Simulation summary

1. lead titanium oxide (PbTi2O5) (C2, no. 5): r2SCAN volume 12.3 Å³/atom
2. orthorhombic MoGe2: vdW-DF-cx volume 15.6 Å³/atom; vs experiment: volume = 15.65 Å³/atom (diffraction)
3. Sc2ZrCo intermetallic (Pnma, no. 62): r2SCAN volume 20.2 Å³/atom
4. clinopyroxene CaMgSi2O6: r2SCAN volume 11.0 Å³/atom; vs experiment: volume = 10.98 Å³/atom (diffraction)
5. strontium platinum germanide (SrPtGe) (P213, no. 198): r2SCAN volume 24.2 Å³/atom
6. K2Zn3GeP4 (C222, no. 21): r2SCAN+rVV10 volume 21.5 Å³/atom
7. CaAgVO4 (Pnma): r2SCAN volume 13.8 Å³/atom; vs experiment: volume = 13.83 Å³/atom (diffraction)
8. barium indium oxide (Ba6In2O) (P21/c, no. 14): r2SCAN volume 40.3 Å³/atom
9. cesium copper cadmium sulfide (CsCuCdS2) (I-4m2, no. 119): HSE06 volume 25.3 Å³/atom
10. protactinium cobalt carbide (Pa2Co6C) (Fm-3m, no. 225): revTPSS volume 12.3 Å³/atom
11. barium lanthanum oxide (BaLaO) (P4/nmm, no. 129): r2SCAN volume 39.2 Å³/atom
12. beta-GaTe: r2SCAN+D4 volume 30.7 Å³/atom; vs experiment: GaTe (C2/m): volume = 29.94 Å³/atom (diffraction)
13. magnesium cadmium zinc telluride (Mg2CdZn2Te5) (I-4m2, no. 119): r2SCAN+rVV10 volume 31.5 Å³/atom
14. V2WCr intermetallic (F-43m, no. 216): r2SCAN volume 13.4 Å³/atom
15. CaSb2Te4 (R-3m): vdW-DF3-opt2 volume 32.6 Å³/atom
16. BaMg2Sn2 intermetallic (P4/nmm, no. 129): r2SCAN volume 29.4 Å³/atom
17. iron gallium boride (Fe10GaB3) (Fm-3m, no. 225): r2SCAN volume 10.8 Å³/atom
18. indium tin telluride (In4SnTe8) (R3m, no. 160): HSEsol volume 32.9 Å³/atom
19. holmium gallium silicide (Ho2Ga3Si) (P6/mmm, no. 191): r2SCAN volume 19.7 Å³/atom
20. Cs2Cu2Sb2Se5 (P-1, no. 2): r2SCAN+rVV10 volume 30.2 Å³/atom; vs experiment: volume = 30.42 Å³/atom (diffraction)
21. silver zinc gallium sulfide (AgZnGaS3) (C222, no. 21): r2SCAN volume 20.8 Å³/atom
22. Sr2MgGe2O7 (P-421m): HSE06 volume 14.9 Å³/atom
23. wurtzite-stannite Cu2CdSiS4: HSE06 volume 19.5 Å³/atom; vs experiment: volume = 19.24 Å³/atom (diffraction)
24. Sc3Ni2Zn3 intermetallic (P-62m, no. 189): r2SCAN volume 16.5 Å³/atom